At the r2SCAN meta-GGA level, NbBa$_5$N$_4$F$_2$ [No. 38] shows a V/N of 21.8 Å³ per atom.

At the r2SCAN meta-GGA level, Ba5Si2As [I4/mcm] shows a V/N of 36.8 Å³ per atom.

At the r²SCAN+U level, monoclinic TiO [C2/m] shows a V/N of 11.1 Å³ per atom. In experiments on it, the volume is 10.80 Å³/atom (diffraction).

At the r2SCAN meta-GGA level, SrCa2Zn [Immm] shows a V/N of 36.2 Å³ per atom.

According to r2SCAN meta-GGA, MoO2 [P-421m] has a V/N of 11.0 Å³ per atom. In the lab, MoO2 (P21/c) shows a volume of 10.96 Å³/atom (diffraction).

At the r2SCAN meta-GGA level, Sr2Al [C2/m] shows a V/N of 42.1 Å³ per atom.

According to MS2, Heusler SnHfRu$_2$ [No. 225] has a V/N of 16.2 Å³ per atom.

At the r2SCAN meta-GGA level, CaNiN (calcium nickel nitride) [No. 123] shows a V/N of 14.8 Å³ per atom. Experiment gives CaNiN (P42/mmc) a volume of 14.98 Å³/atom (diffraction).

According to r2SCAN meta-GGA, Sc6FeIr5 [Immm] has a V/N of 16.6 Å³ per atom.

According to r2SCAN meta-GGA, intermetallic BaMg$_2$IrGa [No. 123] has a V/N of 25.1 Å³ per atom.

At the r2SCAN meta-GGA level, intermetallic Ti$_2$CoAl [No. 139] shows a V/N of 14.6 Å³ per atom.

According to r²SCAN+rVV10, Cs$_4$U$_3$S$_{10}$ (cesium uranium sulfide) [No. 63] has a V/N of 30.4 Å³ per atom.